Simulation summary

## rock-salt MgSe
PBE+D2 results
volume: 20.4 Å³/atom

## PbHgCs2F6 (#123), superlattice, 1/1 stacking
SevenNet-l3i5 (machine-learned potential) results
volume: 22.0 Å³/atom

## Mg2TeSe (#129), superlattice, 4/4 stacking
DFT (PBEsol) results
volume: 23.5 Å³/atom

## cubic SnSrO3
rigid-ion Morse (force field) results
volume: 13.5 Å³/atom
measured: SnSrO3 (Pnma): volume = 13.07 Å³/atom (diffraction)

## In2IBr (#12), superlattice, 2/2 stacking
r2SCAN meta-GGA results
volume: 35.4 Å³/atom

## InGaAl2N4 (Pm), 1 + 1 superlattice
DFT (PBEsol) results
volume: 11.8 Å³/atom

## GaAlIn2P2As2 (#6), superlattice, 1/1 stacking
GFN1-xTB (tight binding) results
volume: 23.9 Å³/atom

## BiSn2Ni3Sb (#8), superlattice, 1/1 stacking
DFT (PBEsol) results
volume: 18.4 Å³/atom

## hexagonal LaBr3
r2SCAN meta-GGA results
volume: 31.8 Å³/atom
measured: volume = 30.98 Å³/atom (diffraction)

## Y2AgRbF8 (#10), superlattice, 1/1 stacking
DFT-LDA results
volume: 14.7 Å³/atom

## IrNi (#123), superlattice, 1/1 stacking
RPBE results
volume: 13.0 Å³/atom

## NiPdGeSi (#25)
DFT (PBEsol) results
volume: 13.4 Å³/atom

## Sn2KCsP2 (#156), superlattice, 2/2 stacking
LAK results
volume: 32.9 Å³/atom

## Al2AsP (R3m), 2 + 2 superlattice
DFT (PBEsol) results
volume: 21.7 Å³/atom

## ZrN (#194)
SevenNet-l3i5 (machine-learned potential) results
volume: 12.8 Å³/atom
measured: ZrN (Fm-3m): volume = 11.99 Å³/atom (diffraction)

## PdNiCo2Fe2 (#156), superlattice, 2/2 stacking
DFT (PBEsol) results
volume: 11.5 Å³/atom

## CdZnS2 (#59), superlattice, 4/4 stacking
r2SCAN meta-GGA results
volume: 18.3 Å³/atom

## Cs2CdPbBr6 (P4/mmm), 2 + 2 superlattice
DFT (PBEsol) results
volume: 37.0 Å³/atom

## AlGaP2 (P-4m2), 1 + 1 superlattice
DFT (PBE) results
volume: 20.9 Å³/atom

## ZrTiN2 (P-3m1), 2 + 2 superlattice
DFT (PBE) results
volume: 10.9 Å³/atom

## Sc2YLaO6 (#164), superlattice, 1/1 stacking
DFT (PBE) results
volume: 14.5 Å³/atom

## cubic BaTiO3 (Pm-3m)
DFT (PBEsol) results
volume: 12.5 Å³/atom
measured: volume = 13.14 Å³/atom (298 K, diffraction)

## WO3 (R-3c)
SevenNet-0 (machine-learned potential) results
volume: 14.4 Å³/atom
measured: WO3 (P21/c): volume = 13.24 Å³/atom (diffraction)

## Al2CO (#160)
MACE-MPA-0 (machine-learned potential) results
volume: 11.6 Å³/atom